At the DFT-LDA level, trigonal CaMg$_2$Se$_3$ [P$\bar{3}$m1, No. 164] shows a theoretical bandgap energy of 2.16 eV.
At the vdW-DF3-opt2 level, rhombohedral Sc$_2$AsBi [R$\bar{3}$m, No. 166] (remark: doubtful: it includes the strain energy of another functional's geometry) shows a ΔH$_f$ of -1.07 eV/atom.
According to GGA-PBEsol, trigonal NaLiB$_2$C$_2$ [P$\bar{3}$m1, No. 164] (3 + 3 superlattice) has a hole eff. mass (directional harmonic avg.) of 0.589 m₀.
According to LAK, Ni3Sn [P63/mmc] has a spectral reflectance at 589 nm of 60.00 %, a real part of the complex refractive index at 589 nm of 2.302, an imaginary part of the refractive index at 589 nm of 3.481, a real part of the complex refractive index at 193 nm of 1.609 and an imaginary part of the refractive index at 193 nm of 1.888.
According to MACE-MPA-0 (machine-learned potential), tetragonal Zn$_3$Co [I4/mmm, No. 139] has a ΔH$_f$ of -0.03 eV/atom.
At the PET-MAD-S 1.6 (machine-learned potential) level, hcp Nb [P6$_3$/mmc, No. 194] shows an atomic volume of 18.7 Å³ per atom. In experiments on Nb (Im-3m), the volume is 18.07 Å³/atom (diffraction).
At the PET-OMat-S (machine-learned potential) level, Hf2CdC [Cmcm] shows an atomic volume of 17.1 Å³ per atom.
At the GGA-PBEsol level, trigonal Ti$_6$AlSn [P$\bar{3}$m1, No. 164] (2 + 2 superlattice) shows a θ$_D$ from the mean sound velocity of 315.8 K.